DFT results

Within r2SCAN+rVV10 shifted to the HSE06 gap, KS$_{2}$F$_{9}$ (space group P$\bar{1}$) is found to have a refractive index n (λ → ∞) of 1.52, a high-frequency dielectric constant ε$_{∞}$ of 2.31, a n(589 nm) of 1.54, a long-wavelength birefringence of 0.085, a birefringence value (Δn) at λ = 589 nm of 0.094 and a V$_{d}$ of 49.

Within r2SCAN shifted to the HSE06 gap, BaSc2S4 (space group Cmcm) is found to have a refractive index n (λ → ∞) of 2.52, a high-frequency dielectric constant ε$_{∞}$ of 6.37, a n(589 nm) of 2.74, a long-wavelength birefringence of 0.080, a birefringence value (Δn) at λ = 589 nm of 0.104 and a threshold energy for direct absorption of 1 per micrometer of 2.46 eV.

V$_{3}$P$_{6}$O$_{20}$ (space group C222$_{1}$) was studied in r2SCAN+U shifted to the HSE06 gap, where its refractive index n (λ → ∞) equals 1.71, its high-frequency dielectric constant ε$_{∞}$ equals 2.93, its n(589 nm) equals 2.30, its long-wavelength birefringence equals 0.103, its birefringence value (Δn) at λ = 589 nm equals 1.336 and its threshold energy for direct absorption of 1 per micrometer equals 1.99 eV.

C$_{16}$H$_{15}$NO$_{5}$ (space group P2$_{1}$) was studied in r2SCAN+rVV10 shifted to the HSE06 gap, where its refractive index n (λ → ∞) equals 1.74, its high-frequency dielectric constant ε$_{∞}$ equals 3.02, its n(589 nm) equals 1.79, its long-wavelength birefringence equals 0.132, its birefringence value (Δn) at λ = 589 nm equals 0.170 and its V$_{d}$ equals 21.

Ir$_{3}$Ca$_{2}$O$_{8}$ (space group C2/m) was studied in r2SCAN shifted to the HSE06 gap, where its refractive index n (λ → ∞) equals 2.90, its high-frequency dielectric constant ε$_{∞}$ equals 8.43, its n(589 nm) equals 2.12, its long-wavelength birefringence equals 1.382, its birefringence value (Δn) at λ = 589 nm equals 0.351 and its threshold energy for direct absorption of 1 per micrometer equals 1.50 eV.

Within r2SCAN shifted to the HSE06 gap, WZn$_{2}$CuO$_{6}$ (space group P1) is found to have a refractive index n (λ → ∞) of 2.19, a high-frequency dielectric constant ε$_{∞}$ of 4.81, a n(589 nm) of 2.27, a long-wavelength birefringence of 0.189, a birefringence value (Δn) at λ = 589 nm of 0.222 and a V$_{d}$ of 20.

germanium(II) chloride (space group C2/c) was studied in r2SCAN+rVV10 shifted to the HSE06 gap, where its refractive index n (λ → ∞) equals 2.10, its high-frequency dielectric constant ε$_{∞}$ equals 4.39, its n(589 nm) equals 2.19, its long-wavelength birefringence equals 0.183, its birefringence value (Δn) at λ = 589 nm equals 0.211 and its V$_{d}$ equals 16.

ScTaSi2O8 (space group I-4m2) was studied in r2SCAN shifted to the HSE06 gap, where its refractive index n (λ → ∞) equals 1.93, its high-frequency dielectric constant ε$_{∞}$ equals 3.73, its n(589 nm) equals 1.96, its long-wavelength birefringence equals 0.061, its birefringence value (Δn) at λ = 589 nm equals 0.062 and its V$_{d}$ equals 44.

Within r2SCAN+U shifted to the HSE06 gap, CrIn$_{2}$MnO$_{6}$ (space group P1) is found to have a refractive index n (λ → ∞) of 2.16, a high-frequency dielectric constant ε$_{∞}$ of 4.69, a n(589 nm) of 2.26, a long-wavelength birefringence of 0.161, a birefringence value (Δn) at λ = 589 nm of 0.217 and a V$_{d}$ of 12.

TlMnSn2Cl8 (space group P-1) was studied in r2SCAN+U+rVV10 shifted to the HSE06 gap, where its refractive index n (λ → ∞) equals 2.16, its high-frequency dielectric constant ε$_{∞}$ equals 4.66, its n(589 nm) equals 2.11, its long-wavelength birefringence equals 0.269, its birefringence value (Δn) at λ = 589 nm equals 0.474 and its threshold energy for direct absorption of 1 per micrometer equals 1.56 eV.

AcH$_{2}$F$_{6}$ (space group C2/m) was studied in r2SCAN shifted to the HSE06 gap, where its refractive index n (λ → ∞) equals 1.51, its high-frequency dielectric constant ε$_{∞}$ equals 2.27, its n(589 nm) equals 1.52, its long-wavelength birefringence equals 0.201, its birefringence value (Δn) at λ = 589 nm equals 0.228 and its V$_{d}$ equals 36.

Within r2SCAN+rVV10 shifted to the HSE06 gap, Pb$_{3}$Rb$_{2}$Cl$_{8}$ (space group C2/m) is found to have a refractive index n (λ → ∞) of 1.79, a high-frequency dielectric constant ε$_{∞}$ of 3.21, a n(589 nm) of 1.84, a long-wavelength birefringence of 0.023, a birefringence value (Δn) at λ = 589 nm of 0.027 and a V$_{d}$ of 24.

BeCs$_{2}$O$_{2}$ (space group P2$_{1}$/c) was studied in r2SCAN shifted to the HSE06 gap, where its refractive index n (λ → ∞) equals 1.73, its high-frequency dielectric constant ε$_{∞}$ equals 3.01, its n(589 nm) equals 1.76, its long-wavelength birefringence equals 0.057, its birefringence value (Δn) at λ = 589 nm equals 0.068 and its V$_{d}$ equals 34.

NpLaO$_{5}$ (space group C2/c) was studied in r2SCAN shifted to the HSE06 gap, where its refractive index n (λ → ∞) equals 2.08, its high-frequency dielectric constant ε$_{∞}$ equals 4.33, its n(589 nm) equals 2.16, its long-wavelength birefringence equals 0.139, its birefringence value (Δn) at λ = 589 nm equals 0.140 and its V$_{d}$ equals 17.

rock-salt lead(II) telluride was studied in r2SCAN+rVV10 shifted to the HSE06 gap, where its refractive index n (λ → ∞) equals 4.70, its high-frequency dielectric constant ε$_{∞}$ equals 22.1, its n(589 nm) equals 8.19, its threshold energy for direct absorption of 1 per micrometer equals 1.37 eV, its computed offset of the absorption onset above the band gap equals 0.22 eV and its threshold energy for direct absorption of 10 per micrometer equals 1.67 eV. In the lab, it shows a refractive index of 5.5 (at 10600 nm, 298 K) and an electronic permittivity of 32.8.

CuBi$_{3}$O$_{6}$ (space group P2/m) was studied in r2SCAN shifted to the HSE06 gap, where its refractive index n (λ → ∞) equals 2.67, its high-frequency dielectric constant ε$_{∞}$ equals 7.11, its n(589 nm) equals 2.46, its long-wavelength birefringence equals 0.309, its birefringence value (Δn) at λ = 589 nm equals 0.877 and its threshold energy for direct absorption of 1 per micrometer equals 1.59 eV.

Within r2SCAN shifted to the HSE06 gap, Ba(IO3)2·H2O (space group C2/c) is found to have a refractive index n (λ → ∞) of 1.84, a high-frequency dielectric constant ε$_{∞}$ of 3.40, a n(589 nm) of 1.88, a long-wavelength birefringence of 0.121, a birefringence value (Δn) at λ = 589 nm of 0.133 and a V$_{d}$ of 32.

Within r2SCAN+rVV10 shifted to the HSE06 gap, Tl2(OH)Cl (space group P21/m) is found to have a refractive index n (λ → ∞) of 2.28, a high-frequency dielectric constant ε$_{∞}$ of 5.19, a n(589 nm) of 2.43, a long-wavelength birefringence of 0.093, a birefringence value (Δn) at λ = 589 nm of 0.142 and a V$_{d}$ of 10.

MgNiCrO$_{9}$P$_{2}$ (space group Pnma) was studied in r2SCAN+U shifted to the HSE06 gap, where its refractive index n (λ → ∞) equals 1.84, its high-frequency dielectric constant ε$_{∞}$ equals 3.40, its n(589 nm) equals 1.92, its long-wavelength birefringence equals 0.165, its birefringence value (Δn) at λ = 589 nm equals 0.263 and its threshold energy for direct absorption of 1 per micrometer equals 2.71 eV.

Within r2SCAN+U shifted to the HSE06 gap, elpasolite FeNaRb$_{2}$F$_{6}$ is found to have a refractive index n (λ → ∞) of 1.48, a high-frequency dielectric constant ε$_{∞}$ of 2.19, a n(589 nm) of 1.49, a V$_{d}$ of 63, a threshold energy for direct absorption of 1 per micrometer of 6.32 eV and a computed offset of the absorption onset above the band gap of 1.02 eV.

Within r2SCAN shifted to the HSE06 gap, YZr2F11 (space group Ibam) is found to have a refractive index n (λ → ∞) of 1.50, a high-frequency dielectric constant ε$_{∞}$ of 2.26, a n(589 nm) of 1.51, a long-wavelength birefringence of 0.021, a birefringence value (Δn) at λ = 589 nm of 0.022 and a V$_{d}$ of 79.

Within r2SCAN shifted to the HSE06 gap, cubic Hf3N4 (space group I-43d) is found to have a refractive index n (λ → ∞) of 3.03, a high-frequency dielectric constant ε$_{∞}$ of 9.19, a n(589 nm) of 3.22, a threshold energy for direct absorption of 1 per micrometer of 2.93 eV, a computed offset of the absorption onset above the band gap of 0.98 eV and a threshold energy for direct absorption of 10 per micrometer of 3.61 eV.

Li2NbOF5 (space group C2) was studied in r2SCAN shifted to the HSE06 gap, where its refractive index n (λ → ∞) equals 1.46, its high-frequency dielectric constant ε$_{∞}$ equals 2.13, its n(589 nm) equals 1.47, its long-wavelength birefringence equals 0.118, its birefringence value (Δn) at λ = 589 nm equals 0.127 and its V$_{d}$ equals 50.

Ru$_{2}$Li$_{3}$O$_{6}$ (space group C2/m) was studied in r2SCAN shifted to the HSE06 gap, where its refractive index n (λ → ∞) equals 3.17, its high-frequency dielectric constant ε$_{∞}$ equals 10.1, its long-wavelength birefringence equals 1.677, its birefringence value (Δn) at λ = 589 nm equals 3.754, its threshold energy for direct absorption of 1 per micrometer equals 1.53 eV and its computed offset of the absorption onset above the band gap equals 0.06 eV.

Hf$_{2}$O$_{9}$As$_{2}$ (space group C2/m) was studied in r2SCAN shifted to the HSE06 gap, where its refractive index n (λ → ∞) equals 1.79, its high-frequency dielectric constant ε$_{∞}$ equals 3.20, its n(589 nm) equals 1.81, its long-wavelength birefringence equals 0.030, its birefringence value (Δn) at λ = 589 nm equals 0.031 and its V$_{d}$ equals 51.

Within r2SCAN shifted to the HSE06 gap, Bi$_{2}$SrRa$_{3}$O$_{9}$ (space group P$\bar{3}$m1) is found to have a refractive index n (λ → ∞) of 2.20, a high-frequency dielectric constant ε$_{∞}$ of 4.84, a n(589 nm) of 2.43, a long-wavelength birefringence of 0.013, a birefringence value (Δn) at λ = 589 nm of 0.079 and a threshold energy for direct absorption of 1 per micrometer of 1.73 eV.

C$_{5}$H$_{8}$ClNO$_{3}$ (space group P2$_{1}$2$_{1}$2$_{1}$) was studied in r2SCAN+rVV10 shifted to the HSE06 gap, where its refractive index n (λ → ∞) equals 1.59, its high-frequency dielectric constant ε$_{∞}$ equals 2.54, its n(589 nm) equals 1.61, its long-wavelength birefringence equals 0.047, its birefringence value (Δn) at λ = 589 nm equals 0.049 and its V$_{d}$ equals 55.

Within r2SCAN shifted to the HSE06 gap, infinite-layer CuSrO$_{2}$ is found to have a refractive index n (λ → ∞) of 2.49, a high-frequency dielectric constant ε$_{∞}$ of 6.18, a n(589 nm) of 2.88, a long-wavelength birefringence of 0.795, a birefringence value (Δn) at λ = 589 nm of 1.259 and a threshold energy for direct absorption of 1 per micrometer of 2.91 eV.

Ga$_{2}$MnI$_{2}$Cl$_{6}$ (space group C2/m) was studied in r2SCAN+U+rVV10 shifted to the HSE06 gap, where its refractive index n (λ → ∞) equals 1.85, its high-frequency dielectric constant ε$_{∞}$ equals 3.41, its n(589 nm) equals 1.89, its long-wavelength birefringence equals 0.170, its birefringence value (Δn) at λ = 589 nm equals 0.196 and its V$_{d}$ equals 27.

Within r2SCAN shifted to the HSE06 gap, CdMg$_{2}$O$_{3}$ (space group Cc) is found to have a refractive index n (λ → ∞) of 1.81, a high-frequency dielectric constant ε$_{∞}$ of 3.28, a n(589 nm) of 1.87, a long-wavelength birefringence of 0.015, a birefringence value (Δn) at λ = 589 nm of 0.015 and a V$_{d}$ of 18.

C$_{15}$H$_{11}$ClO$_{2}$ (space group P2$_{1}$) was studied in r2SCAN+rVV10 shifted to the HSE06 gap, where its refractive index n (λ → ∞) equals 1.78, its high-frequency dielectric constant ε$_{∞}$ equals 3.18, its n(589 nm) equals 1.83, its long-wavelength birefringence equals 0.063, its birefringence value (Δn) at λ = 589 nm equals 0.070 and its V$_{d}$ equals 25.

Within r2SCAN shifted to the HSE06 gap, Tl$_{2}$Se$_{2}$O$_{5}$ (space group P1) is found to have a refractive index n (λ → ∞) of 1.94, a high-frequency dielectric constant ε$_{∞}$ of 3.78, a n(589 nm) of 2.00, a long-wavelength birefringence of 0.108, a birefringence value (Δn) at λ = 589 nm of 0.122 and a V$_{d}$ of 23.